## Ge3O4 [P2_1/c]
vdW-DF3-opt1 results
computed smallest direct gap: 2.887 eV

## Ru4RhAl5 [P4/m]
r²SCAN results
lattice constant a: 6.673 Å
lattice constant c: 2.973 Å
density: 8.053 g/cm³
mean distance to the nearest neighbour: 2.577 Å

## WV3S8 [P-6m2]
HSE06+D3(BJ) results
magnetic moment: 0.25 μB/atom

## CaGa2Sb2O7 [R32]
LDA results
remark: doubtful
hole mass (harmonic mean over directions): 1.354 m_e

## Ni6BSi2 [P-62m]
r²SCAN+rVV10 results
volume: 9.9 Å³/atom
lab value: volume = 10.38 Å³/atom (diffraction)

## PtNi5 [P4/mmm]
WC results
magnetic moment: 0.58 μB/atom

## Rb2ThBr2I4 [C2/m]
TASK results
remark: doubtful
hole mass (harmonic mean over directions): 1.434 m_e

## Bi2As2STe5 [R3m]
HISS results
computed smallest direct gap: 0.843 eV